DFT results

[mBJ] monoclinic Ga3AlPN3 [Pm]: calculated bandgap energy = 0.84 eV
[r²SCAN+D3(BJ)-ATM] thortveitite (scandium disilicate): calculated bandgap energy = 4.98 eV
[M06-2X] PdSe2Br6 [P-1]: calculated bandgap energy = 4.83 eV
[HISS] rhombohedral SrHgAsI [R-3m]: calculated bandgap energy = 0.00 eV
[PBEsol] orthorhombic intermetallic VCrPt4 [Pmmm], +3% uniaxial strain along [010], other dimensions held: calculated bandgap energy = 0.00 eV
[HSE06] Rh2MnAl [P4/mmm]: calculated bandgap energy = 0.00 eV
[r2SCAN] monoclinic Ti2TaGeSi5 [C2]: calculated bandgap energy = 0.00 eV
[B3PW91] cubic calcium lead fluoride (Ca3PbF8) [Pm-3m], +0.8% biaxial strain in the (001) plane: calculated bandgap energy = 6.82 eV
[HSE06] rhombohedral tin molybdenum selenide (SnMo3Se8) [R-3]: calculated bandgap energy = 0.00 eV
[PBE0] MgZn3O4 [P-4m2]: calculated bandgap energy = 3.63 eV; vs lab value: Mg0.25Zn0.75O (alloy, wurtzite, P63mc): band gap = 3.8 eV (film, 300 K, optical absorption)
[HISS] tetragonal intermetallic Ta5V [P4/mmm], +3% uniaxial strain along [110]: calculated bandgap energy = 0.00 eV
[optB88-vdW] hexagonal calcium molybdenum boride (CaMoB4) [P6/mmm]: calculated bandgap energy = 0.00 eV